First-principles data

Calculations on Sr2TiPtO6 in Fm-3m with r2SCAN yield an atomic volume of 12.2 A^3/atom. Calculations on Ge<sub>2</sub>N<sub>2</sub>O in Imm2, No. 44 with PBEsol yield an atomic volume of 13.8 A^3/atom. Measurements on Ge2N2O (Cmc21) find a volume of 13.68 Å³/atom (diffraction). With r2SCAN, we obtain for AgAu<sub>4</sub>SbSn<sub>2</sub> in Pmm2, No. 25 an atomic volume of 22.5 A^3/atom. With PBEsol, we obtain for LuZrNO<sub>2</sub> in Imma, No. 74 an atomic volume of 12.8 A^3/atom. Calculations on mercury sulfide in P4<sub>2</sub>/mnm, No. 136 with PET-OMAD-S (machine-learned potential) yield an atomic volume of 26.6 A^3/atom. Experiment gives HgS (F-43m) a volume of 25.05 Å³/atom (diffraction). Calculations on KIn<sub>2</sub>GaI<sub>4</sub> in P2/m, No. 10 with PBEsol yield an atomic volume of 38.9 A^3/atom. Calculations on SiMnSe<sub>4</sub> in C2/m, No. 12 (-0.5% isotropic strain within the (100) plane) with rVV10 yield an atomic volume of 21.5 A^3/atom. With PBEsol, we obtain for SnGe3C2 in P3m1 an atomic volume of 16.9 A^3/atom. With PBEsol, we obtain for Zr<sub>2</sub>VSb in P4/mmm, No. 123 an atomic volume of 19.4 A^3/atom. With r2SCAN, we obtain for Ti<sub>2</sub>TaAl<sub>3</sub> in Cmmm, No. 65 (uniaxial strain ∥ [100]: -2.4%) an atomic volume of 16.1 A^3/atom. With PBEsol, we obtain for Ca<sub>3</sub>Ni<sub>7</sub>SiGe in R-3m, No. 166 (R-3m ordering, 0% unlike pairs) an atomic volume of 14.5 A^3/atom. With r2SCAN, we obtain for PtAu<sub>2</sub>AgIn<sub>2</sub> in R3m, No. 160 (P = 4.5 GPa) an atomic volume of 20.4 A^3/atom.